Simulation summary

| compound | space group | case | theory | result | lab value |
|---|---|---|---|---|---|
| Cs3Au3Bi2 | R-3m | temperature: 300, doping: 20 | scattering in proportion to the density of states in r²SCAN with spin-orbit coupling | Seebeck coefficient with 10²⁰ electrons per cm³ at 300 K, with scattering in proportion to the density of states 2 μV/K; Seebeck coefficient with 10²⁰ holes per cm³ at 300 K, with scattering in proportion to the density of states 198 μV/K | - |
| Y2MoO6 | Ccce | - | r²SCAN+rVV10 | volume 12.7 Å³ per atom | Y2MoO6 (C2/c): volume = 12.70 Å³/atom (diffraction) |